DFT results

BiAsSeTe2 [P2/m] was studied in DFT-LDA, where its ΔH_f equals -0.14 eV per atom.

Within DFT (PBEsol), CrB₂ (chromium diboride) [R3̄m] is found to have a volume per atom of 7.7 Å3/atom. When CrB2 (P6/mmm) is measured, the volume is 7.82 Å³/atom (diffraction).

Within PET-OMAD-S+D3(BJ) (machine-learned potential), 3R-tungsten diselenide (+0.5% biaxial strain in the (0001) plane) is found to have a strain energy of 0.692 meV per atom and an average of the two in-plane principal stresses (tension taken as positive) of 1.220 GPa.

PtRu₂Sc₃ [Cmmm] was studied in DFT (PBEsol), where its longitudinal sound speed in the polycrystalline material equals 5.290 km s⁻¹, its transverse acoustic velocity v_T in polycrystalline form equals 2.791 km s⁻¹ and its Debye temperature derived from elastic moduli equals 367.0 K.

AgSe₂Y [P3m1] was studied in PET-OMAD-S (machine-learned potential), where its volume per atom equals 25.3 Å3/atom.

Within r2SCAN meta-GGA, tetragonal SrC2 [I4/mmm] is found to have a volume per atom of 19.1 Å3/atom. Experimentally, it has a volume of 19.09 Å³/atom (diffraction).

delafossite copper gallium oxide [R3̄m] (at 10 GPa) was studied in r2SCAN meta-GGA, where its unit cell dimension a equals 2.898 Å, its unit-cell parameter c equals 17.02 Å, its theoretical density equals 6.650 g/cm³, its mean nearest-neighbour distance equals 1.858 Å, its shortest O nearest-neighbour distance equals 1.825 Å and its longest center-to-vertex distance in the O coordination polyhedron equals 1.955 Å. Experiment gives CuGaO2 (R-3m) at ambient pressure a density of 6.034 g/cm³ (X-ray). Experiment gives CuGaO2 (delafossite, R-3m) at ambient pressure a = 2.977, c = 17.171 Å.

BaCoP₂Pt [I4̄m2] (on the lattice of BaCoNiP2) was studied in DFT (PBEsol), where its total magnetic moment per atom equals 0.13 μ_B/atom.

Within SevenNet-0 (machine-learned potential), As₂LaMgNi₂ [P3̄m1] is found to have a volume per atom of 17.9 Å3/atom.

Within rVV10, STeW [C2/m] is found to have a volume per atom of 22.6 Å3/atom.

Al₆As₅Sb [P4̄m2] was studied in r²SCANh, where its computed minimum direct energy gap equals 1.885 eV.

GeOSc₂ [P6₃/mmc] was studied in MACE-MPA-0 (machine-learned potential), where its lowest ω_opt(Γ) (< 0 if imaginary) equals 75.36 cm⁻¹.

GeSe [R-3m] (+2.4% shear strain between [1-100] and [11-20]) was studied in rVV10 (remark: without LO-TO splitting), where its highest phonon wavenumber at q = 0 (without LO–TO splitting) equals 239 cm⁻¹. In the lab, unstrained GeSe (gamma, hexagonal layered, P63mc) shows a highest zone-centre phonon of 269 cm⁻¹ (Raman spectroscopy).

Within r2SCAN meta-GGA, ordered Hg₀.₂₅Zn₀.₇₅Te [P3m1] is found to have a directionally averaged hole effective mass (harmonic mean) of 0.226 m_e.

Within r²SCAN+D3(BJ)-ATM, TaWSe3Te [P3m1] is found to have a near-Fermi-level density of states (DOS, window half-width ≈ 0.2 eV) of 0.485 states/eV per atom.

Al₃As₄In₄Sb₃ [R3m] (on the lattice of In4Ga3Sb3As4) was studied in r2SCAN meta-GGA, where its lowest ω_opt(Γ) (< 0 if imaginary) equals 25.51 cm⁻¹.

ScPb2TaO6 [Amm2] was studied in PET-OMAD-S (machine-learned potential), where its compression modulus equals 118 GPa.

AlCoPtTa [P4mm] was studied in DFT (PBEsol), where its ΔH_f equals -0.64 eV per atom.

C54 titanium digermanide (+2% biaxial strain in the (100) plane, other dimensions held) was studied in r2SCAN meta-GGA, where its lowest ω_opt(Γ) (< 0 if imaginary) equals 92.56 cm⁻¹.

Within r2SCAN meta-GGA, AgCuHfPt [I4̄m2] is found to have a near-Fermi-level density of states (DOS, window half-width ≈ 0.2 eV) of 0.442 states/eV per atom, an average band velocity magnitude at E_F of 3.395 10⁵ m/s, a directionally averaged bare plasma frequency of 3.354 eV, a Drude plasma frequency for light polarized in the basal plane of 3.773 eV, a ħω_p,c of 2.296 eV and a product of resistivity and electron mean free path, averaged over directions of 20.43 10⁻¹⁶ Ω m².

Within HLE17, Cu₂ZnGeSe₄ (copper zinc germanium selenide) [I4̄] is found to have a conduction-band effective mass of 0.11 m_e.

Within DFT (PBEsol), Ag₆AlEu₂Ga₃ [P6̄m2] (remark: without LO-TO splitting) is found to have a highest phonon wavenumber at q = 0 (without LO–TO splitting) of 290 cm⁻¹.

KYIn2Br6 [R3] was studied in r²SCAN+rVV10, where its ΔH_f equals -1.71 eV per atom.

WMo2Se2Te4 [P-6m2] was studied in r²SCAN+rVV10, where its unit cell dimension a equals 3.451 Å, its unit-cell parameter c equals 21.53 Å, its theoretical density equals 7.806 g/cm³, its mean nearest-neighbour distance equals 2.658 Å, its shortest W nearest-neighbour distance equals 2.565 Å and its longest center-to-vertex distance in the W coordination polyhedron equals 2.565 Å.